monoclinic V$_2$Se$_3$ (vanadium selenide) (space group C2/m, monoclinic) | r2SCAN+rVV10 | magnetic moment 0.00 μB per atom
orthorhombic VWIr$_2$ intermetallic (space group Cmmm, orthorhombic) | r2SCAN meta-GGA | absorption of a small sphere in water (400 to 700 nm) 7.9 μm²/μm³ | absorption of a small sphere in water (700 to 1350 nm) 4.9 μm²/μm³
rhombohedral KNiP$_3$O$_9$ (space group R3, rhombohedral) | r2SCAN+U | electron mass (in the ab plane) 22 m_e | electron mass (along c) 29 m_e
monoclinic Ba$_6$RhP$_2$Br$_3$ (space group C2/m, monoclinic) | r2SCAN+rVV10 | field gradient Vzz (Rh) -0.161 ×10²¹ V/m² | field gradient's asymmetry (Rh) 0.57 | field gradient Vzz (P) 1.55 ×10²¹ V/m² | field gradient's asymmetry (P) 0.01
ScZnGaSn (space group Pmmm) | r2SCAN meta-GGA | interband ε2 (3 eV) 12 | interband ε2 (5 eV) 9.1
tetragonal Sc$_6$MgAl$_2$ intermetallic (space group P4$_2$/mnm, tetragonal) | r2SCAN meta-GGA | mean Bader charge (Sc) 0.87 e | mean Bader charge (Mg) -0.03 e | mean Bader charge (Al) -2.43 e
monoclinic LaYCo$_2$Sn$_2$C (space group Cm, monoclinic) | r2SCAN meta-GGA | permittivity at 633 nm (ε1) 3.0 | permittivity at 633 nm (ε2) 17
tetragonal Mg$_4$TiIn$_5$ intermetallic (space group P4/mmm, tetragonal) | r2SCAN meta-GGA | largest spin moment within a sphere 1.03 μB
Ca3LaMg4 (space group P4/mmm) | r2SCAN meta-GGA | width of hyperbolic range 0.00 eV | mean interband ε2 from 800 to 2500 nm 28
ZrRuIrGa (space group F-43m), 193Ir Mössbauer spectrum | r2SCAN meta-GGA | isomer shift against Ir metal (Ir) -0.16 mm/s | quadrupole splitting (Ir) 0.00 mm/s
orthorhombic La$_2$Ag$_3$Zn$_2$ intermetallic (space group Cmcm, orthorhombic) | r2SCAN meta-GGA | nearest neighbours (Ag–Zn) 2.67 Å | nearest neighbours (La–Ag) 3.15 Å
tetragonal Ag$_2$AuZn intermetallic (space group P4/mmm, tetragonal) | r2SCAN meta-GGA | electrons per atom (filled shells, Ag 4d) 9.9 | band centre from the Fermi level (filled shells, Ag 4d) -5.05 eV | electrons per atom (filled shells, Au 5d) 9.8 | band centre from the Fermi level (filled shells, Au 5d) -4.76 eV | electrons per atom (filled shells, Zn 3d) 10 | band centre from the Fermi level (filled shells, Zn 3d) -7.76 eV
monoclinic C$_{12}$H$_8$Cl$_2$FeN$_4$ (space group P2$_1$/c, monoclinic) | r2SCAN+rVV10 | theoretical band gap 0.97 eV
tetragonal MnCuAs (space group P4/nmm, tetragonal) | r2SCAN meta-GGA | mean Bader basin volume (Mn) 12.3 Å³ | mean Bader basin volume (Cu) 11.9 Å³ | mean Bader basin volume (As) 21.1 Å³
tetragonal HoZrSb (holmium zirconium antimonide) (space group I4/mmm, tetragonal) | r2SCAN+rVV10 | field gradient Vzz (Zr) 1.26 ×10²¹ V/m² | field gradient's asymmetry (Zr) 0.09 | quadrupole coupling size (Zr) 5.35 MHz | highest NQR line (Zr) 1.60 MHz | field gradient Vzz (Sb) 2.05 ×10²¹ V/m² | field gradient's asymmetry (Sb) 0.00
hexagonal BaYMg$_6$ intermetallic (space group P$\bar{6}$m2, hexagonal) | r2SCAN meta-GGA | field gradient Vzz (Ba) 0.49 ×10²¹ V/m² | field gradient's asymmetry (Ba) 0.00 | quadrupole coupling size (Ba) 2.82 MHz | highest NQR line (Ba) 1.41 MHz | field gradient Vzz (Y) 3.88 ×10²¹ V/m² | field gradient's asymmetry (Y) 0.00
Rb3Ho2ErO6 (space group C2/m) | r2SCAN meta-GGA | formation energy -3.00 eV per atom
tetragonal Zr$_2$RuIr$_3$Si$_4$ (zirconium ruthenium iridium silicide) (space group P$\bar{4}$m2, tetragonal) | r2SCAN meta-GGA | colour CIELAB (L*) 75 | colour CIELAB (a*) -6 | colour CIELAB (b*) 2 | colour CIELAB (C*) 6
La4PS3 (space group Pm-3m) | r2SCAN+rVV10 | unscreened plasma energy of free electrons 4.86 eV | lowest plasmon 1.91 eV | width of clear window above plasmon 0.00 eV | sunlight absorbed by an opaque piece 48 % | daylight through a 10 nm film 76 % | mean interband ε2 from 800 to 2500 nm 2.1
Sc2CoAgC (space group P4/mmm) | r2SCAN meta-GGA | theoretical band gap 0.00 eV
monoclinic Cd$_5$ZnO$_6$ (cadmium zinc oxide) (space group C2/m, monoclinic) | HSE06 hybrid DFT | theoretical least direct gap 1.07 eV | theoretical band gap with spin-orbit coupling 1.02 eV | theoretical least direct gap with spin-orbit coupling 1.06 eV; vs experiment: Cd5ZnO6 (alloy, Fm-3m): optical gap 2.88 eV (film, optical absorption)
HfZrZn6 (space group P-6m2) | r2SCAN meta-GGA | states at Fermi level with spin-orbit coupling 0.44 per eV per atom | cohesive energy with spin-orbit coupling 2.83 eV/atom
triclinic PdP$_3$O$_9$ (space group P$\bar{1}$, triclinic) | r2SCAN shifted to the HSE06 gap | theoretical onset above band gap 0.06 eV | onset of direct absorption at 10 per μm 4.25 eV | direct absorption at 589 nm 0.00 per μm | efficiency of an ideal solar cell 0.5 μm thick by direct absorption 4.8 %
orthorhombic La$_2$GeAs (space group Cmcm, orthorhombic) | r2SCAN+rVV10 | nearest neighbours (Ge–Ge) 2.75 Å | nearest neighbours (La–As) 2.95 Å
B8 AlP | HSE06 hybrid DFT | theoretical band gap 0.00 eV; vs experiment: AlP (phase not stated): band gap 2.5 eV (at 0 or 4 K)
trigonal Zr$_{10}$Ge$_6$C (space group P$\bar{3}$1m, trigonal) | r2SCAN meta-GGA | nearest neighbours (Zr–C) 2.36 Å | nearest neighbours (Zr–Ge) 2.78 Å | nearest neighbours (Zr–Zr) 2.83 Å
K2PO2N (space group Cmcm) | r2SCAN shifted to the HSE06 gap | refractive index at 589 nm (along a) 1.62 | refractive index at 589 nm (along b) 1.64 | refractive index at 589 nm (along c) 1.69
beta-Ti$_2$Se | r2SCAN meta-GGA | mean Bader charge (Ti) 0.81 e | mean Bader charge (Se) -1.62 e
monoclinic ordered Ta$_{2.5}$Nb$_{2.5}$Si$_3$ (space group Cm, monoclinic) | r2SCAN meta-GGA | electrons per atom (filled shells, Ta 5d) 4.1 | band centre from the Fermi level (filled shells, Ta 5d) -2.53 eV | electrons per atom (filled shells, Nb 4d) 4.4 | band centre from the Fermi level (filled shells, Nb 4d) -2.44 eV | electrons per atom (filled shells, Si 3p) 2.9 | band centre from the Fermi level (filled shells, Si 3p) -3.79 eV
tetragonal FePd$_9$Bi$_2$ intermetallic (space group P4/mmm, tetragonal) | r2SCAN meta-GGA | electrons per atom (filled shells, Fe 3d) 6.3 | band centre from the Fermi level (filled shells, Fe 3d) -4.25 eV | electrons per atom (filled shells, Pd 4d) 9.3 | band centre from the Fermi level (filled shells, Pd 4d) -2.88 eV | electrons per atom (filled shells, Bi 6s) 1.7 | band centre from the Fermi level (filled shells, Bi 6s) -11.43 eV
tetragonal LaIrPtAl$_2$ intermetallic (space group P4/nmm, tetragonal) | r2SCAN meta-GGA | colour CIELAB (L*) 78 | colour CIELAB (a*) 1 | colour CIELAB (b*) 2 | colour CIELAB (C*) 2
cubic ordered Sr$_{0.5}$Ca$_{0.5}$Hf$_{0.5}$Ti$_{0.5}$O$_3$ (space group F$\bar{4}$3m, cubic) | r2SCAN meta-GGA | volume 12.7 Å³ per atom